Simulation summary

RePtS2Se2 [Cm] was studied in HSE06+D3(BJ), where its calculated band gap equals 0.0 eV.
lutetium pyrosilicate [C2/m] was studied in r2SCAN+D3(BJ)-ATM, where its volume equals 12 Å³/atom. As measured, it has a volume of 12.51 Å³/atom (293 K, diffraction).
C18H12Br4 [P-1] was studied in HSE06+D3(BJ) (remark: doubtful: the cell isn't fully relaxed), where its calculated smallest direct gap equals 2.072 eV.
Within DFT (PBEsol), In4NP2Sb [P3m1] is found to have a volume of 25 Å³/atom.
BiLuBa2O6 [C2/m] was studied in BEEF-vdW, where its bulk modulus equals 111 GPa.
Ni2Ru4Ti2B [I4/mmm] was studied in RPA@r2SCAN (remark: doubtful: it includes the strain energy of another functional's geometry), where its energy of formation equals -0.4 eV/atom.
Within rVV10, C9H7N3OTe [P-1] is found to have a hole mass (harmonic mean over directions) of 1.875 m_e, a shear modulus (Hill average) of 4.51 GPa, a Young's modulus (Hill average) of 12.26 GPa and a Poisson's ratio (Hill average) of 0.358.
Within hybrid DFT (HSE06), GaNaTe2 [P-4m2] (under biaxial strain of -0.5% in the (001) plane) is found to have a calculated band gap of 1.1 eV.
Pt2SeO [P4/mmm] was studied in MACE-MPA-0 (machine-learned potential), where its energy of formation equals 0.4 eV/atom.
Within DFT (r2SCAN), PtFe2B2 [P4/mbm] (using the Fe2NiB2 cell parameters) is found to have a density of states within about 0.2 eV of the Fermi level of 0.437 states/eV per atom, a spin polarisation near the Fermi level of -20.69 % and a largest spin moment on one atom of 2.154 μB.
Cu2SrGeS4 [P3221] was studied in HSEsol, where its calculated smallest direct gap equals 2.500 eV.
Within SevenNet-l3i5 (machine-learned potential), Al5Ni2RuCo2 [P4mm] is found to have a shear modulus (Hill average) of 63.38 GPa, a Young's modulus (Hill average) of 170.1 GPa, an elastic constant C11 of 242.8 GPa, an elastic constant C12 of 153.6 GPa, an elastic constant C13 of 147.1 GPa and an elastic constant C33 of 237.6 GPa.
ordered Rb1.5K0.5CuSb [Pm] (uniaxially strained by -3.6% along [100]) was studied in DFT (PBEsol), where its volume equals 34 Å³/atom.
Within MACE-MPA-0 (machine-learned potential), SrB2PbO6 [R-3] (remark: without LO-TO splitting) is found to have a top optical phonon of 1119 cm-1.
Within HSE12, SrHfS3 [R-3] is found to have a calculated smallest direct gap of 3.811 eV and a median energy of the optical transitions of 7.069 eV.
BiPd2Te [P-6m2] was studied in hybrid DFT (HSE06), where its energy of formation equals -0.5 eV/atom.
Hg2SnZn3S6 [P1] (uniaxially strained by -3.6% along [100]) was studied in hybrid DFT (HSE06), where its volume equals 24 Å³/atom.
Within MACE-MPA-0 (machine-learned potential), BiIrCa2O6 [R-3] (remark: without LO-TO splitting) is found to have a top optical phonon of 563 cm-1.
HgFeLa2O6 [R3] (43% unlike-species pairs, R3 ordering) was studied in DFT (r2SCAN), where its energy of formation equals -2.3 eV/atom.
ordered In0.5Al0.5P0.5Sb0.5 [P21/m] was studied in DFT (LDA), where its density of states within about 0.2 eV of the Fermi level equals 0.302 states/eV per atom.
Within rev-vdW-DF2, MoH3F3 [R3m] (at 8 GPa) is found to have a calculated smallest direct gap of 2.987 eV.
Within DFT (PBEsol), Bi2ScO4Cl [P4/mmm] is found to have an elastic Debye temperature of 318.2 K.
Within hybrid DFT (HSE06), AlCo2Mo2 [Immm] (remark: doubtful: the reference from which the result counts may be unsound) is found to have an energy of formation of 0.4 eV/atom.
Within hybrid DFT (HSE06), Cd5Sn3 [P4/mmm] (remark: doubtful: it relaxed to a cell whose proportions differ from the given one's by over 8%) is found to have a calculated band gap of 0.0 eV.